## SnC6P2H18Cl4 in P21/c
HSE06 hybrid DFT results
calculated E_gap: 4.44 eV

## Ni2Li2H5 in P4/mmm
r2SCAN meta-GGA results
calculated E_gap: 0.00 eV

## YLa3O6 in Ia-3
DD-r2SCANH with spin-orbit coupling results
calculated E_gap: 5.45 eV

## AlAgPd2 in Fm-3m
r2SCAN meta-GGA results
calculated E_gap: 0.00 eV

## Ti4V2Ge5 in Ibam
r2SCAN meta-GGA results
calculated E_gap: 0.00 eV

## CdAg2SiTeS3 in Cm
DD-RSH-CAM with spin-orbit coupling results
calculated E_gap: 1.83 eV

## AlZnNa2F7 in Imma
HSE06 hybrid DFT results
calculated E_gap: 7.38 eV

## Pb4AgO4Cl in P4/n
r2SCAN+rVV10 results
calculated E_gap: 2.49 eV

## monoclinic copper germanium sulphide
an optimally tuned hybrid with spin-orbit coupling results
calculated E_gap: 1.16 eV
experiment: band gap 1.59 eV (exciton photoluminescence)

## zinc orthosilicate-III in Pnma
G0W0 with spin-orbit coupling results
calculated E_gap: 5.84 eV
experiment: Zn2SiO4 (willemite, R-3): band gap 5.4 eV

## Th2S3-type titanium sesquioxide in Pnma
HSE06 hybrid DFT results
calculated E_gap: 0.88 eV
experiment: Ti2O3 (corundum): band gap 0.1 eV (approximate, low-temperature semiconducting phase)

## V12Ag11LiF72 in C2/m
HSE06 hybrid DFT results
calculated E_gap: 2.06 eV

## SnSi31O64 in C2
HSE06 hybrid DFT results
calculated E_gap: 6.42 eV

## SrNi3 in R-3m
r2SCAN meta-GGA results
calculated E_gap: 0.00 eV

## AuCu8Ag4P3S16 in P1
HSE06 hybrid DFT results
calculated E_gap: 0.24 eV

## distrontium stannate in P42/ncm
HSE06 hybrid DFT results
calculated E_gap: 4.66 eV
experiment: Sr2SnO4 (Cmce): optical gap 4.6 eV (roughly, at an unstated temperature, by optical absorption)